Computed values

Cu₂Ge₂Sm (space group I4/mmm) by PBEsol (remark: not the ground state) -> density of states within about 0.2 eV of the Fermi level 2.197 states/eV per atom, spin polarisation near the Fermi level 85.71 %, largest spin moment on one atom 5.529 μB
Ga5N2AsSb2 (space group R3m) by HSE06 -> density of states within about 0.2 eV of the Fermi level 0.121 states/eV per atom
tantalum boride (TaB) (space group Cmcm, orthorhombic), +1.5% strain along the [001] axis, no transverse cell relaxation by PBEsol -> density of states within about 0.2 eV of the Fermi level 0.207 states/eV per atom, mean Fermi velocity 6.506 10⁵ m/s, energy relative to the unstrained cell 4.357 meV/atom, uniaxial stress, positive in tension 8.356 GPa
RuRhAu$_{2}$ intermetallic (space group I$\bar{4}$m2, tetragonal) by r2SCAN -> density of states within about 0.2 eV of the Fermi level 1.347 states/eV per atom, mean Fermi velocity 2.339 10⁵ m/s
YZrSnC (space group P-3m1), on the lattice of ScZrSnC by r2SCAN -> density of states within about 0.2 eV of the Fermi level 0.329 states/eV per atom
CrB-type WB, +2.4% strain along the [010] axis, no transverse cell relaxation by r2SCAN+rVV10 -> density of states within about 0.2 eV of the Fermi level 0.396 states/eV per atom, mean Fermi velocity 6.758 10⁵ m/s
titanium molybdenum nitride (TiMoN) (space group P4/nmm, tetragonal) by optB88-vdW -> density of states within about 0.2 eV of the Fermi level 0.620 states/eV per atom
Sc$_{4}$AlC$_{2}$Sb (space group P$\bar{6}$m2, hexagonal) by PBEsol -> density of states within about 0.2 eV of the Fermi level 0.498 states/eV per atom, shear modulus (Hill average) 60.56 GPa, Young's modulus (Hill average) 150.8 GPa, elastic constant C11 188.7 GPa, elastic constant C12 68.52 GPa, elastic constant C13 46.24 GPa
C15 Laves phase TaV$_{2}$ by r2SCAN -> density of states within about 0.2 eV of the Fermi level 1.596 states/eV per atom, shear modulus (Hill average) 33.83 GPa, Young's modulus (Hill average) 96.26 GPa, elastic constant C11 267.1 GPa, elastic constant C12 178.1 GPa, elastic constant C44 28.12 GPa [lab value: shear modulus 47.8 GPa (10 K, resonant ultrasound spectroscopy); TaV2 (alloy, Im-3m): Young's modulus 143.8 GPa (295 K, resonant ultrasound spectroscopy)]
ZrSi2 (space group Cmcm), -3% biaxial strain in the (001) plane, other dimensions held by r2SCAN+rVV10 -> density of states within about 0.2 eV of the Fermi level 0.172 states/eV per atom, energy relative to the unstrained cell 30.22 meV/atom, mean in-plane stress, positive in tension -10.38 GPa
NbIrCo intermetallic (space group P6$_{3}$/mmc, hexagonal), at a pressure of 4 GPa by PBEsol -> density of states within about 0.2 eV of the Fermi level 0.758 states/eV per atom
delafossite PdCoO2 (space group R-3m), +1.6% biaxial strain in the (10-10) plane by optB88-vdW -> density of states within about 0.2 eV of the Fermi level 0.217 states/eV per atom, mean Fermi velocity 4.109 10⁵ m/s, energy relative to the unstrained cell 7.336 meV/atom, mean in-plane stress, positive in tension 6.705 GPa
NbAgIn2 (space group P4/mmm) by HSE06 -> density of states within about 0.2 eV of the Fermi level 0.210 states/eV per atom, mean Fermi velocity 7.461 10⁵ m/s, shear modulus (Hill average) 56.15 GPa, Young's modulus (Hill average) 144.8 GPa, elastic constant C11 181.6 GPa, elastic constant C12 74.91 GPa
In$_{4}$N$_{3}$P (space group P3m1, trigonal) by LDA -> density of states within about 0.2 eV of the Fermi level 0.106 states/eV per atom
Au5Ag (space group P-62m), +1.5% shear strain between [0001] and [11-20] by HSE06 -> density of states within about 0.2 eV of the Fermi level 0.239 states/eV per atom, energy relative to the unstrained cell 0.333 meV/atom, shear stress 0.388 GPa
niobium indium carbide (Nb$_{2}$InC) (space group R3m, rhombohedral) by r2SCAN+SOC -> density of states within about 0.2 eV of the Fermi level 0.418 states/eV per atom, mean Fermi velocity 4.542 10⁵ m/s
La$_{2}$Ir$_{2}$Ag intermetallic (space group Immm, orthorhombic), in the La$_{2}$Ir$_{2}$Cu lattice by SCAN -> density of states within about 0.2 eV of the Fermi level 0.633 states/eV per atom
CuSn$_{2}$ intermetallic (space group R$\bar{3}$m, rhombohedral), in the AuSn$_{2}$ lattice by WC -> density of states within about 0.2 eV of the Fermi level 0.504 states/eV per atom
Hf$_{2}$TiSe$_{4}$Te$_{2}$ (space group C2/m, monoclinic) by rev-vdW-DF2 -> density of states within about 0.2 eV of the Fermi level 0.282 states/eV per atom
Cd3MgO4 (space group Pmmm) by LDA -> density of states within about 0.2 eV of the Fermi level 0.089 states/eV per atom
magnesium yttrium gold silicide (Mg$_{3}$Y$_{3}$AuSi$_{2}$) (space group P$\bar{6}$2m, hexagonal) by HSE06 -> density of states within about 0.2 eV of the Fermi level 0.196 states/eV per atom
Hf$_{3}$Co$_{2}$In$_{3}$ intermetallic (space group P$\bar{6}$2m, hexagonal) by HSE06 -> density of states within about 0.2 eV of the Fermi level 0.325 states/eV per atom
Ag$_{4}$RhNi intermetallic (space group I422, tetragonal) by HSE12s -> density of states within about 0.2 eV of the Fermi level 0.324 states/eV per atom, spin polarisation near the Fermi level -29.31 %, largest spin moment on one atom 1.521 μB
Sr$_{2}$CuZn intermetallic (space group R3m, rhombohedral), under uniaxial strain of +1.2% in the [11$\bar{2}$0] direction by HSEsol -> density of states within about 0.2 eV of the Fermi level 0.573 states/eV per atom, mean Fermi velocity 5.964 10⁵ m/s
barium gallium silicide (BaGa$_{3}$Si) (space group I4mm, tetragonal) by r2SCAN -> density of states within about 0.2 eV of the Fermi level 0.184 states/eV per atom, Drude plasma energy (mean over directions) 4.676 eV, Drude plasma energy (in the basal plane) 5.546 eV, Drude plasma energy (along c) 2.018 eV, resistivity times mean free path, ρλ (mean over directions) 24.73 10⁻¹⁶ Ω m², resistivity times mean free path, ρλ (in the basal plane) 17.98 10⁻¹⁶ Ω m²
barium zirconium selenide (BaZrSe$_{3}$) (space group Cmmm, orthorhombic), in the BaZrS$_{3}$ lattice by rev-vdW-DF2 -> density of states within about 0.2 eV of the Fermi level 0.052 states/eV per atom
barium copper selenide (Ba$_{2}$CuSe$_{3}$) (space group Immm, orthorhombic) by PBEsol -> density of states within about 0.2 eV of the Fermi level 0.123 states/eV per atom, shear modulus (Hill average) 22.51 GPa, Young's modulus (Hill average) 57.75 GPa, Poisson's ratio (Hill average) 0.283, longitudinal speed of sound in a polycrystal 3.677 km/s, transverse speed of sound in a polycrystal 2.024 km/s
Ni$_{5}$SbTe$_{2}$ (space group I4/mmm, tetragonal), at a pressure of 2 GPa by r2SCAN+rVV10 -> density of states within about 0.2 eV of the Fermi level 0.661 states/eV per atom
D022 VNi$_{3}$ (space group I4/mmm, tetragonal), (001) biaxial strain, ε = -1.5% by r2SCAN+rVV10 -> density of states within about 0.2 eV of the Fermi level 0.634 states/eV per atom, mean Fermi velocity 2.964 10⁵ m/s, energy relative to the unstrained cell 5.474 meV/atom, mean in-plane stress, positive in tension -5.282 GPa
V6CuNi (space group Pm-3) by PBEsol -> density of states within about 0.2 eV of the Fermi level 1.554 states/eV per atom, shear modulus (Hill average) 96.13 GPa, Young's modulus (Hill average) 250.0 GPa, elastic constant C11 384.9 GPa, elastic constant C12 120.3 GPa, elastic constant C44 77.46 GPa
HfPdGa intermetallic (space group P$\bar{6}$m2, hexagonal) by PBEsol -> density of states within about 0.2 eV of the Fermi level 0.588 states/eV per atom, mean Fermi velocity 4.697 10⁵ m/s
Mg$_{2}$Cd intermetallic (space group C2/c, monoclinic) by PBEsol -> density of states within about 0.2 eV of the Fermi level 0.313 states/eV per atom, Drude plasma energy (mean over directions) 6.668 eV, resistivity times mean free path, ρλ (mean over directions) 11.85 10⁻¹⁶ Ω m²